{"compound": "orthorhombic B2 Fe1 Ni1 (110)", "space_group": "No. 38", "system": "t_film = 6.2 Å", "method": "DFT (PBEsol)", "E_surf [J m-2]": 2.32}
{"compound": "triclinic ordered Ga0.75Al0.25P", "space_group": "No. 1", "system": "Si(P) (site 4 of 4), sublattice concentration 1/16", "method": "DFT (r2SCAN)", "lattice constant a [Å]": 3.859, "lattice constant b [Å]": 6.701, "lattice parameter c [Å]": 6.702, "average bond length at the dopant site (4 nearest neighbors) [Å]": 2.384, "change in average atomic volume [%]": 0.654}
{"compound": "antifluorite K2O", "space_group": "Fm-3m", "method": "DFT (r2SCAN)", "calculated max. energy gap near EF [eV]": 2.244, "calculated gap between the highest occupied and lowest unoccupied levels [eV]": 2.244}
{"compound": "Ga1 Pd2 Sb1", "system": "slab model of the (100) surface, roughly 7 angstroms thick, using the ordered phase's crystallographic axes, outermost antimony atoms replaced by bismuth", "method": "DFT (PBE)", "vacuum work function [eV]": 4.29}
{"compound": "Nb1 S4 Sn1", "system": "free-standing 2D crystal", "method": "DFT (PBE)", "vacuum work function [eV]": 5.62}
{"compound": "2H-SnS2", "system": "free-standing 2D crystal, 4-layer slab", "measured": "SnS2 (P-3m1): ionisation energy 6.44 eV (single crystal, 300 K, slight surface contamination, possible band bending, XPS)", "method": "PBE+D2", "IP [eV]": 6.62}
{"compound": "Mo3ReS8", "space_group": "Cm", "system": "sheet, 1 layer", "method": "r2SCAN+rVV10", "vacuum work function [eV]": 4.51}
{"compound": "InFeO3", "space_group": "R32", "method": "DFT (PBE)", "largest on-site spin moment [μ_B]": 3.813}
{"compound": "hexagonal B1 Be1 Zr1 (11-20)", "space_group": "No. 187", "system": "t_film = 5.1 Å", "method": "DFT (LDA)", "density of electronic states g(E) within roughly 0.2 eV on either side of the Fermi level [states/eV per atom]": 0.473}
{"compound": "monoclinic Si (110)", "space_group": "No. 12", "system": "13.9 Å slab, dangling bonds saturated with H", "measured": "bulk Si (diamond structure, Fd-3m): band gap 1.12 eV", "method": "DFT (PBEsol)", "calculated band gap Eg [eV]": 0.98}
{"compound": "InGa3O6", "space_group": "Cm", "system": "neutral O vacancy (site 1 of 6), 30-atom cell", "measured": "In0.5Ga1.5O3 (alloy, monoclinic beta-Ga2O3 type (dominant), C2/m): band gap 4.55 eV (film)", "method": "DFT (LDA)", "calculated max. energy gap near EF [eV]": 1.830, "calculated gap between the highest occupied and lowest unoccupied levels [eV]": 1.830}
{"compound": "monoclinic ordered Ge1.5Si1.5N4", "space_group": "No. 6", "system": "Va(Si)^{0} (site 2 of 3), supercell of 28 atoms", "method": "DFT (PBE)", "largest on-site spin moment [μ_B]": 0.981}